CaMg2Ni9 (R-3m): calculated and measured properties

Lattice constant a: calculated: DFT-PBE 4.851 Å | experiment: 4.925 Å (LaMg2Ni9 type)
Lattice constant c: calculated: DFT-PBE 23.5 Å | experiment: 23.787 Å (LaMg2Ni9 type); 23.787 Å